Computed values

crystal & space group & case & theory & remark & volume [Å³ per atom] & experiment \\
\hline
KNa$_2$H$_3$F$_6$ & C2/m & - & r2SCAN+D4 & - & 13.0 & - \\
Ga$_2$AlAsSe$_2$S & Cm & - & PET-OMAD-S (machine-learned potential) & - & 23.6 & - \\
GaAl3BAs5 & R3m & -0.75% biaxial strain in the (0001) plane & HSE06 & - & 20.8 & - \\
FeIrSi$_2$ & P4/mmm & - & MACE-MPA-0 (machine-learned potential) & doubtful: it relaxed to a cell whose proportions differ from the given one's by over 8% & 12.0 & - \\
BaSb2O6 & P4/mmm & - & MS1 & - & 14.3 & BaSb2O6 (P-31m): volume 15.59 Å³/atom (294 K, diffraction) \\
Ba2LaNbO6 & I4/m & -1.6% uniaxial strain along [100] & r2SCAN+rVV10 & - & 15.9 & unstrained Ba2LaNbO6 (C2/m): volume 16.10 Å³/atom (diffraction) \\
In$_6$TeS$_{12}$ & R-3 & - & HSE06 & doubtful: it relaxed to a cell whose proportions differ from the given one's by over 8% & 25.0 & - \\
SrGaPO & P3m1 & - & TM & - & 19.4 & - \\
ScGeS & P4/nmm & - & rev-vdW-DF2 & - & 18.3 & - \\
TiNb$_3$ & Fm-3m & - & MACE-MPA-0 (machine-learned potential) & - & 18.0 & - \\
SrYSi4 & I-4m2 & - & r²SCAN & - & 21.1 & - \\
La2YRu3Si6 & C2/m & - & SG4 & - & 18.3 & - \\
PdIn$_2$ & P4/mmm & - & r²SCAN & - & 21.3 & - \\
Ga2Al2As3P & Fmm2 & - & PET-MAD-S 1.6 (machine-learned potential) & - & 22.2 & - \\
Rb$_2$YScS$_4$ & P2/m & - & mBEEF & - & 26.4 & - \\
BeGePAs & Cc & - & r²SCAN & - & 18.6 & - \\
MgPtZn & Pm & - & PBEsol & - & 15.1 & - \\
HfAuIn & F-43m & - & PBEsol & - & 21.8 & - \\
ferruccite (sodium tetrafluoroborate) & - & P = 1.5 GPa & PET-OMat-S (machine-learned potential) & - & 11.9 & NaBF4 (Cmcm) at ambient pressure: volume 12.11 Å³/atom (diffraction) \\
O (oxygen) & Cmcm & - & LDA & - & 10.4 & - \\
RbCdInI$_6$ & P312 & - & PBEsol & - & 44.6 & - \\
AuInTe$_2$ & I-42d & - & rev-vdW-DF2 & - & 34.5 & - \\
PtCuAl$_2$ & I4/mmm & - & PET-OMat-S (machine-learned potential) & doubtful: it relaxed to a cell whose proportions differ from the given one's by over 8% & 14.0 & - \\
BiO$_2$ (bismuth dioxide) & C2/c & [001] axis strained uniaxially by +1% & PBEsol & - & 14.2 & unstrained BiO2 (C2/c): volume 13.98 Å³/atom (diffraction) \\
Li$_2$MgCdBi$_2$ & P-4m2 & - & r²SCAN & - & 26.4 & - \\
Ga$_3$YN$_4$ & R3m & - & r²SCAN & - & 12.9 & - \\
TiMo3 & P4/mmm & - & PET-OMAD-S (machine-learned potential) & - & 15.3 & - \\
InScO$_2$ & C2/m & - & LDA & - & 14.9 & - \\
hexagonal-diamond Ge & P63/mmc & - & rSCAN & - & 23.0 & Ge (Fd-3m): volume 22.64 Å³/atom (298 K, diffraction) \\
Pd$_2$NiSi$_6$ & P-3m1 & - & LDA & - & 14.7 & - \\
Li$_2$PbS$_3$ & Imm2 & - & LDA & - & 21.7 & - \\
Ti$_4$RhPd & P4/mmm & -1% biaxial strain parallel to (001) & PBEsol & - & 15.1 & - \\